Calculated properties

| Formula | Symmetry | Case | Theory | Remark | Result | experiment |
|---|---|---|---|---|---|---|
| ZB gallium arsenide(110) slab | - | slab thickness = 16.3 Å | PBE | - | electron affinity 4.17 eV | electron affinity = 4.07 eV (single crystal, (110) face, photoelectric threshold minus gap) |
| orthorhombic AlB3P2Sb2 | Cmm2 | Se_P center, 1-in-8 replacement | PBEsol | - | density of states within about 0.4 eV of the Fermi level 0.131 states/eV per atom | - |
| Mg3ZnS3O | Amm2 | neutral Mg-on-Zn antisite, 32-atom cell | HSEsol | - | theoretical widest gap near the Fermi level 3.163 eV; theoretical gap between filled and empty levels 3.163 eV | - |
| orthorhombic AgS3Ta(110) slab | Cmcm | slab thickness = 6.6 Å | rev-vdW-DF2 | - | electron affinity 5.13 eV | - |
| hexagonal Li2Pt(11-20) slab | P6/mmm | slab thickness = 6.3 Å | PBEsol | - | mean distance to the nearest neighbour 2.416 Å; distance between the film's outermost nuclei 4.165 Å; shortest distance between two atoms 2.284 Å | - |
| HgTe | P3221 | (10-10) surface, 13.7 Å film | r2SCAN | - | ionization energy 4.98 eV | HgTe (F-43m): ionisation energy = 5.5 eV (photoelectric threshold) |
| Hf2ZrTiS8 | C2/m | sheet, 1 layer | PBE+D3(BJ) | - | theoretical band gap 0.63 eV | - |
| orthorhombic HfGeO4 (hafnium germanate) | Cmmm | (100) face, slab thickness = 6.5 Å | PBEsol | - | theoretical band gap 1.74 eV | - |
| monoclinic MoSeS (molybdenum sulfide selenide) | C2/m | 2D sheet, 1 monolayer | r²SCAN+rVV10 | - | ionization energy 5.82 eV | - |
| NbSiC2 | Cm | under +1.2% of biaxial strain in the (11-20) plane (on the ordered crystal's own axes) | PBEsol | - | density of states within about 0.4 eV of the Fermi level 0.309 states/eV per atom | - |
| trigonal Al6AsP5 | P3m1 | Va_P^{×} center (site 2 of 5), periodic cell with 36 atoms | PBEsol0 | doubtful | theoretical widest gap near the Fermi level 0.720 eV; net spin moment of the cell 1 μB | - |
| orthorhombic Al2Au2Th | Cmme | Cd_Au center (5-fold site), 1-in-12 replacement | PBEsol | - | substitution energy 1.60 eV | - |
| rhombohedral PbSnTe3(11-20) slab | R3m | slab thickness = 8.7 Å | optB88-vdW | doubtful: it includes the strain energy of another functional's geometry | surface energy 0.34 J/m² | - |
| cubic AlCuRu | F-43m | Va_Ru^{×} center, periodic cell with 24 atoms | PBE | - | mean outward shift of the defect site's first shell of neighbours -0.791 Å; largest shift of a host atom 0.791 Å | - |
| rhombohedral AlAsInSb | R3m | Ge_As center, 1-in-7 replacement | PBEsol | - | density of states within about 0.4 eV of the Fermi level 0.132 states/eV per atom | - |
| hexagonal CoCu(11-20) slab | P-6m2 | slab thickness = 4.9 Å | PBEsol | - | work function 4.55 eV | - |
| hexagonal LiMgP(10-10) slab | P-62m | slab thickness = 17.0 Å | PBE | - | mean distance to the nearest neighbour 2.540 Å; distance between the film's outermost nuclei 15.43 Å; shortest distance between two atoms 2.433 Å | - |
| triclinic GaIn3Te4 | P-1 | - | PBEsol | without LO-TO splitting | highest zone-center phonon 129 cm⁻¹ | - |
| Sn3Ge2Si | P3m1 | - | PBE | - | density of states within about 0.4 eV of the Fermi level 0.127 states/eV per atom | - |
| orthorhombic O4TiW | Pnc2 | Va_W^{×} center, 24-site supercell, all Δμ = 0 relative to the elemental phases | PBEsol | - | formation energy 0.07 eV | - |
| Cu4BrCl3 | P-43m | - | r2SCAN | - | hole mass (harmonic mean over directions) 0.912 m_e; shear modulus (Hill average) 10.06 GPa; Young's modulus (Hill average) 28.46 GPa; highest zone-centre vibration of the computed cell 237.9 cm⁻¹; energy of mixing from CuCl and CuBr in the F-43m structure 2.317 meV/atom; Poisson's ratio (Hill average) 0.414 | - |
| TiMo3S6Se2 | Cm | - | PET-MAD-S 1.6+D3(BJ) (machine-learned potential) | - | shear modulus (Hill average) 26.92 GPa; Young's modulus (Hill average) 66.64 GPa; Poisson's ratio (Hill average) 0.238 | - |
| orthorhombic BaBiSr(010) slab | Imm2 | slab thickness = 5.3 Å | PBEsol | doubtful: it includes the strain energy of another functional's geometry | surface energy 0.38 J/m² | - |
| monoclinic Bi2SeTe2 | P2/m | I_Te center (site 2 of 3), 25% I-doped | PBE+D3(BJ) | - | lattice constant a 7.833 Å; lattice constant b 4.242 Å; lattice constant c 10.19 Å; mean distance from the doped site to its 6 nearest neighbours 3.365 Å; change in volume per atom 2.568 % | - |
| monoclinic HfTaTe8VZr | P2/m | - | LDA | - | magnetic moment 0.00 μB per atom | - |
| trigonal AlAsGa2P2(11-20) slab | P3m1 | slab thickness = 3.9 Å | r2SCAN | - | mean distance to the nearest neighbour 2.305 Å; distance between the film's outermost nuclei 2.558 Å; shortest distance between two atoms 2.281 Å | - |
| α-cristobalite SiO2 | P41212 | (001) surface, 8.8 Å film | r2SCAN | - | theoretical smallest direct gap 4.239 eV | bulk SiO2 (P42/mnm): optical gap = 8.75 eV (single crystal, 290 K, optical absorption threshold) |
| tetragonal AlGaN3Sc(110) slab | I4mm | slab thickness = 4.3 Å | CHGNet 0.3.0 (machine-learned potential) | - | surface energy 0.41 J/m² | - |
| monoclinic S7SeTaW2Zr | Pm | - | r²SCAN+D3(BJ) | - | volume 19.7 Å³ per atom | - |
| In3Al2As5 | R3m | neutral Al vacancy (site 2 of 2), 40-atom cell | r2SCAN | - | mean outward shift of the defect site's first shell of neighbours -0.552 Å; largest shift of a host atom 2.185 Å | - |
| orthorhombic Bi2BrIO2 | Pmn2_1 | - | r2SCAN | - | highest zone-centre vibration of the computed cell 501.6 cm⁻¹; energy of mixing from BiOBr and BiOI in the Pnma structure 13.41 meV/atom | - |
| HgTiN2 | P3m1 | - | AM05 | doubtful | hole mass (harmonic mean over directions) 1.850 m_e | - |